Simulation summary

Formula & Space group & Case & Method & Calculated E$_{gap}$ [eV] & expt. \\
\hline
ordered Ga$_{0.5}$Al$_{0.5}$N & P4/mmm, tetragonal & under 20 GPa & GW (G₀W₀@PBEsol) & 2.99 & - \\
B$_2$AsSb & R3m, rhombohedral & under 8 GPa & LDA & 0.57 & - \\
rocksalt RbCl & Fm$\bar{3}$m, cubic & under 1 GPa & HSE06@PBE & 6.52 & RbCl (Fm-3m) at ambient pressure: band gap = 8.3 eV \\
scandium indium aluminum nitride (ScInAlN$_3$) & P3m1, trigonal & uniaxial strain ∥ [0001]: +3%, transverse dimensions constant & HSE03 & 2.48 & - \\
TiP-type ZrAs & P63/mmc & at 8 GPa & PBEsol & 0.00 & ZrAs (P63/mmc) at ambient pressure: band gap = 0 eV (metallic, no gap) \\
cadmium zinc sulfide (CdZn$_2$S$_3$) & I$\bar{4}$m2, tetragonal & - & PBE0@PBE & 3.48 & - \\
tetragonal PdO & P4$_2$/mmc, tetragonal & - & r2SCAN & 0.00 & band gap = 1.0 eV \\
NaNCO & R3m, rhombohedral & - & PBEsol & 4.42 & - \\
fluorite-type CoSi2 & Fm-3m & -2% uniaxial strain along [001] & r2SCAN & 0.00 & - \\
TaMoCS & P3m1, trigonal & - & RPBE & 0.00 & - \\
ScYGaN3 & P3m1 & - & GW (G₀W₀@PBE) & 1.53 & - \\
lonsdaleite Si & - & - & HSE06@PBE & 0.98 & band gap = 1.2 eV (4-layer polytype, optical transmission) \\
zincblende ZnS & F$\bar{4}$3m, cubic & - & HSE06@PBE & 3.40 & band gap = 3.6 eV (β, 0 K) \\
intermetallic SnCu & P6$_3$/mmc, hexagonal & constrained to the AlCu lattice & r2SCAN & 0.00 & - \\
gallium aluminum arsenide (GaAl$_2$As$_3$) & I$\bar{4}$m2, tetragonal & - & HSE06@PBE & 2.01 & - \\
AlBP$_2$ & P$\bar{4}$m2, tetragonal & - & r2SCAN & 0.96 & - \\
D022 TiAl3 & I4/mmm & at 3 GPa & LDA & 0.00 & TiAl3 (phase not stated) at ambient pressure: band gap = 0 eV (metallic, no gap) \\
cubic BaF2 & Fm-3m & -1% biaxial strain in the (111) plane & B3LYP & 9.13 & unstrained BaF2 (Fm-3m): band gap = 10.5 eV \\
ferroselite (FeSe$_2$) & - & under 6 GPa & PBEsol & 0.35 & FeSe2 (orthorhombic, Pnnm) at ambient pressure: band gap = 1.0 eV \\
NaAg2Sb & Fm-3m & - & HSEsol & 0.00 & - \\
CdCl2-type CdBr2 & R-3m & - & rev-vdW-DF2 & 2.55 & band gap = 4.5 eV \\
rocksalt ScSb & - & - & PBE & 0.00 & - \\
aluminum nitride (AlN) & - & (0001) biaxial strain, ε = -1% & LDA & 4.58 & unstrained AlN (2H, P63mc): band gap = 6.2 eV (300 K) \\
AlBNAs & R3m, rhombohedral & - & HSE06+D3(BJ) & 0.98 & - \\
rocksalt LiI & - & - & r2SCAN & 5.01 & optical gap = 5.94 eV (lowest exciton peak) \\
rocksalt BP & - & - & r2SCAN & 0.00 & BP (adamantine, F-43m): band gap = 2.0 eV (300 K) \\
hafnium vanadium niobium nitride (HfVNbN$_3$) & I4mm, tetragonal & - & PBE+rVV10L & 0.00 & - \\
Sr$_2$H$_2$BrCl & P4mm, tetragonal & - & HSE06@PBE & 5.05 & - \\
PdNiSi4 & P4/mmm & - & r2SCAN & 0.00 & - \\
zincblende BeS & F$\bar{4}$3m, cubic & -0.5% [110] uniaxial strain & GW (G₀W₀@LDA) & 4.58 & unstrained BeS (F-43m): band gap = 5.5 eV \\
α-LiGaO$_2$ & R$\bar{3}$m, rhombohedral & constrained to the LiRhO$_2$ lattice & PW91 & 2.89 & unstrained LiGaO2 (Pna21): band gap = 5.6 eV (powder, optical band gap) \\
YGaN2 & P-4m2 & - & PBE0@PBE & 2.24 & - \\